Simulation summary

CuZrP₂(100) in P4/nmm, 8.9 Å film
functional: DFT-PBEsol
calculated band gap: 0.00 eV

CsRb3Na2As2 in P3m1
functional: DFT-HSE06
calculated band gap: 0.67 eV

Ca₃Pd₂Ga₃Ge in P6̄2m
functional: DFT-HSE06
calculated band gap: 0.00 eV

SrCuBiS₃ in P2₁/m
functional: DFT-PBEsol
calculated band gap: 0.96 eV

SnH₂F₂ in P2₁
functional: r²SCAN-L
calculated band gap: 3.78 eV

ordered PbS₀.₅Se₀.₅(001) in I4₁/amd, 9.0 Å film
functional: HSEsol
calculated band gap: 1.11 eV
experiment: bulk PbS0.5Se0.5 (alloy, Fm-3m): band gap 0.33 eV (300 K)

ordered Mg₀.₂₅Cd₀.₅Hg₀.₂₅Te(112̄0) in R3m, 4.6 Å film
functional: HISS
calculated band gap: 2.94 eV

In6NSb2PAs2 in Cm
functional: DFT-HSE06
calculated band gap: 0.00 eV

yttrium sesquiselenide in C2/c
functional: DFT-PBEsol
calculated band gap: 1.12 eV

Co₄Ni₃(100) in Immm, 3.6 Å film
functional: vdW-DF2
calculated band gap: 0.00 eV

TaNb9 in P4/mmm
functional: HISS
calculated band gap: 0.00 eV

La₂Cu₃Si(101̄0) in P6₃/mmc, 14.3 Å film
functional: DFT-HSE06
calculated band gap: 0.00 eV

Sb₃Se₄ in R3̄m
functional: HSE06+D3(BJ)
calculated band gap: 0.00 eV

calcium orthostannate in Pbam
functional: DFT-HSE06
calculated band gap: 4.53 eV
experiment: band gap 5.05 eV

SrMgC₄ in C2/m
functional: HSE12s
calculated band gap: 3.04 eV

BaLaS2F in P4/nmm, (100) surface, 6.3 Å film
functional: HSEsol
calculated band gap: 1.18 eV